rhombohedral MnS (manganese sulfide) in R-3m; LDA; V/N 15.3 A^3/atom; vs experimental value: MnS (F-43m): volume 21.95 Å³/atom (diffraction)
tetragonal Mg1 O2 Sn1 in P4mm; PBE+D3(BJ); V/N 17.1 A^3/atom
orthorhombic Ge1 O4 Si1 in Cmmm, under +1.5% shear between [001] and [010]; PBE; strain energy Es 0.924 meV/atom; shear stress component 2.223 GPa
Bi1 Sb1 Se3, freestanding sheet, uniaxially strained by -2% along a shortest lattice vector; r2SCAN+D3(BJ) (remark: doubtful); conduction band minimum below the vacuum level 4.91 eV
rhombohedral Ga1 O3 Y1 in R-3, R-3 ordering, 43% unlike pairs; PBEsol; formation energy -2.62 eV/atom
monoclinic C5 Nb2 Ta3 in C2/m; rVV10 (remark: doubtful: it includes the strain energy of another functional's geometry); formation energy -0.55 eV/atom
trigonal Se4 Sn1 Zr1 in P-3m1, +2.4% equibiaxial strain in (0001); MACE-MPA-0+D3(BJ) (machine-learned potential); V/N 26.2 A^3/atom
tetragonal F1 Sb1 Sr2 in P4/mmm; SevenNet-l3i5 (machine-learned potential) (remark: without LO-TO splitting); highest Γ-point phonon frequency 148 cm^-1
rhombohedral Hf1 O6 Sn1 Zn2 in R3, +0.8% equibiaxial strain in (11-20); MACE-MPA-0 (machine-learned potential); strain energy Es 1.149 meV/atom; direction-averaged in-plane stress σip (positive for tension) 1.953 GPa
trigonal Co1 Cu1 Pt1 in P3m1, (0001) in-plane biaxial strain of +1.6%, no out-of-plane cell relaxation; MACE-MPA-0 (machine-learned potential); strain energy Es 9.095 meV/atom; direction-averaged in-plane stress σip (positive for tension) 6.592 GPa
macedonite (lead titanate), +3% [110] uniaxial strain; r2SCANh; calculated minimum direct band gap 2.972 eV
monoclinic Ga1 In1 Se1 Te1 in Cm; MS2; N(E) within ~0.4 eV of EF 0.398 states/eV per atom